Simulation summary

ordered W$_{0.5}$Mo$_{0.5}$O$_3$ (#160), -1.5% (0001) biaxial strain / r2SCAN0 / computed energy band gap: 4.28 eV
Nb$_4$Mo$_3$Ru intermetallic (#47) / revTPSS / density of states N(E) averaged over approximately E$_F$ ± 0.2 eV: 0.591 states/eV per atom
lanthanum cobalt aluminum oxide La$_2$CoAlO$_6$ (#148) / MACE-MPA-0 (machine-learned potential) / lowest zone-centre optic mode frequency (negative when imaginary): 38.44 1/cm
AgGaP$_2$Se$_6$ (#163) / r2SCAN+D3(BJ) / volume: 23.4 A^3/atom [lab value: volume 23.44 Å³/atom (diffraction)]
In$_3$Ga$_2$PAs$_4$ (#8) / GGA-PBEsol / formation energy per atom: -0.24 eV per atom
copper selenide Cu$_2$Se$_3$ (#71) / HSE / formation energy per atom: 0.03 eV per atom
LaCoGa6 (P4/mmm) / PET-OMat-S (machine-learned potential) / G$_{VRH}$: 40.59 GPa / Young's modulus E in the Hill approximation: 103.8 GPa / second-order elastic constant C$_{11}$: 125.7 GPa / second-order elastic constant C$_{12}$: 52.78 GPa / second-order elastic constant C$_{13}$: 52.45 GPa / second-order elastic constant C$_{33}$: 136.3 GPa
Cu5Au5Sn2 (P2) / BEEF-vdW / density of states N(E) averaged over approximately E$_F$ ± 0.4 eV: 0.285 states/eV per atom